DFT results

Task: estimate the HSE result for PtZnLa2O6 (C2/m, monoclinic).
Answer: lattice constant a 9.785 Å, lattice constant b 5.547 Å, lattice constant c 5.666 Å, density 8.384 g/cm³, mean distance to the nearest neighbour 2.086 Å and β of the conventional cell 125.2 °

Q: What does HSE give for Cd5Pb3S8 (P3m1, trigonal)?
A: The calculated band gap is 1.9 eV.

Q: What does r²SCAN give for ZnPb2Te3 (Immm, orthorhombic)?
A: The density of states within about 0.2 eV of the Fermi level is 0.064 states/eV per atom.

Task: estimate the GAM result for In6Rh4Sc3Zr3 (Amm2, orthorhombic).
Answer: energy of formation -0.5 eV/atom

Task: estimate the TM result for SnPt3 (Fm-3m, cubic).
Answer: volume 16 Å³/atom
Experimentally, SnPt3 (Pm-3m) has a volume of 16.00 Å³/atom (diffraction).

Task: estimate the GGA-PBEsol result for SnC9Si2 (P-4m2, tetragonal).
Answer: volume 9 Å³/atom

Q: What does LDA give for MgCd3S2Se2 (Cmmm, orthorhombic) (+0.5% uniaxial deformation along [010])?
A: The calculated band gap is 0.0 eV.

Q: What does GGA-PBEsol give for inverse Heusler Mn2CoGe (F-43m) (-2.25% biaxial strain in the (001) plane)?
A: The density is 9.015 g/cm³, the mean distance to the nearest neighbour is 2.437 Å, the shortest distance from Co to its first shell of neighbours is 2.437 Å, the longest distance from Co to its first shell of neighbours is 2.437 Å and the strain normal to the (001) plane is 3.314 %.

Task: estimate the r²SCAN result for AuCu3-type Al3Pu (+1.5% equibiaxial strain in (001)).
Answer: volume 19 Å³/atom

Task: estimate the PET-OMAD-S+D3(BJ) (machine-learned potential) result for Na3ScCl6 (R-3).
Answer: elastic constant C44 14.54 GPa, Poisson's ratio (Hill average) 0.315, longitudinal speed of sound in a polycrystal 4.258 km/s, transverse speed of sound in a polycrystal 2.214 km/s and elastic Debye temperature 257.6 K

Task: estimate the LDA result for ThSi2-type YSi2.
Answer: density of states within about 0.4 eV of the Fermi level 0.428 states/eV per atom

Task: estimate the HSE result for NaHg2GaSe3S (Cm).
Answer: calculated smallest direct gap 1.230 eV

Q: What does HSE give for Sn4Rh (P3_121, trigonal) (-1% equibiaxial strain in (11-20))?
A: The volume is 23 Å³/atom.

Task: estimate the MACE-MPA-0 (machine-learned potential) result for CoNi3Mn2 (P3m1).
Answer: lowest optical phonon at the zone centre (negative if imaginary) 69.37 cm⁻¹

Task: estimate the r²SCAN result for TaMoTiC3 (P3m1, trigonal) (-1% uniaxial deformation along [0001]).
Answer: mean transverse strain 0.263 %

Task: estimate the rev-vdW-DF2 result for SnZrS2Se2 (P3m1, trigonal) (-2.4% equibiaxial strain in (0001)).
Answer: volume 23 Å³/atom